DFT results

LDA run on cubic Co4Al3Fe (Im-3m) finished: maximum spin magnetic moment on a single atom = 2.541 μB, ΔE_mix vs. Pm-3m CoFe and Pm-3m CoAl = 11.54 meV atom⁻¹
PBE+U+D3(BJ) run on monoclinic Mg2CdCuZn4O8 (Pm) finished: maximum spin magnetic moment on a single atom = 0.742 μB
PBE run on CuCrS2 (R3m) finished: maximum spin magnetic moment on a single atom = 3.037 μB [measured: ordered moment 2.37 μB (for Cr, by neutron diffraction)]
revPBE run on rhombohedral NaCrSe2 (R-3m) finished: maximum spin magnetic moment on a single atom = 2.921 μB [measured: ordered moment 2.36 μB (for Cr, powder neutron diffraction)]
rev-vdW-DF2 run on CdCl2-type NiCl2 (R-3m), sheet, 2 layers finished: maximum spin magnetic moment on a single atom = 1.423 μB
PBEsol run on orthorhombic NbTi3O8 (Cmmm), substitutional vanadium on the titanium site (site 1 of 2), 1 in 6 (remark: doubtful) finished: maximum spin magnetic moment on a single atom = 1.292 μB
AM05 run on O3-type NaCrS2 (R-3m) finished: maximum spin magnetic moment on a single atom = 3.091 μB [measured: ordered moment 2.48 μB (for Cr, powder neutron diffraction)]
r2SCAN run on ScAl3O6 (R3), N substituting for O (site 2 of 2), 16.7% N (remark: doubtful) finished: maximum spin magnetic moment on a single atom = 0.551 μB